Computed values

Within HSE06 hybrid DFT, orthorhombic CaSr₃Ge₂O₈ (space group Amm2) is found to have a computed bandgap energy of 4.71 eV.
Within HISS+SOC, a (0001) slab of rhombohedral W₃Nb₄ (space group R3̄m) (6.5-Å-thick slab) is found to have a computed bandgap energy of 0.00 eV.
PS2 (space group P-3m1) was studied in r2SCAN+D3(BJ), where its computed bandgap energy equals 0.00 eV.
orthorhombic ZrPdCoSi₂ (space group F222) was studied in HISS, where its computed bandgap energy equals 0.00 eV.
Within HSE06 hybrid DFT, the (010) surface of Al5P4Sb (space group Cm) (5.9 Å film) is found to have a computed bandgap energy of 0.94 eV.
monoclinic La₆As₂S (space group C2/m) was studied in r2SCAN+rVV10, where its computed bandgap energy equals 0.00 eV.
A (101) slab of tetragonal Ru₃MoV₂ (space group P4/mmm) (11.1-Å-thick slab) was studied in HSE06 hybrid DFT, where its computed bandgap energy equals 0.00 eV.
Within HISS, a (010) slab of orthorhombic InScYN₃ (space group Pmmn) (9.4-Å-thick slab) is found to have a computed bandgap energy of 2.85 eV.
Within WC, TiNbAl4 (space group Pm) is found to have a computed bandgap energy of 0.00 eV.
Experimentally, bulk Cu2FeSnS4 (tetragonal stannite, I-42m) has a band gap of 1.39 eV (powder, UV-Vis-NIR absorption). Within GGA-PBEsol, a (100) slab of tetragonal CFTS (space group I4̄2m) (13.5-Å-thick slab) (remark: not the ground state) is found to have a computed bandgap energy of 0.00 eV.
Within HSE06 hybrid DFT, a (001) slab of yttrium monosulfide (around 11 angstroms thick, outermost yttrium swapped out for manganese) is found to have a computed bandgap energy of 0.00 eV.
A (111) slab of cubic Al₂Ti₆C (space group Fm3̄m) (18.9-Å-thick slab) was studied in HSE06 hybrid DFT, where its computed bandgap energy equals 0.00 eV.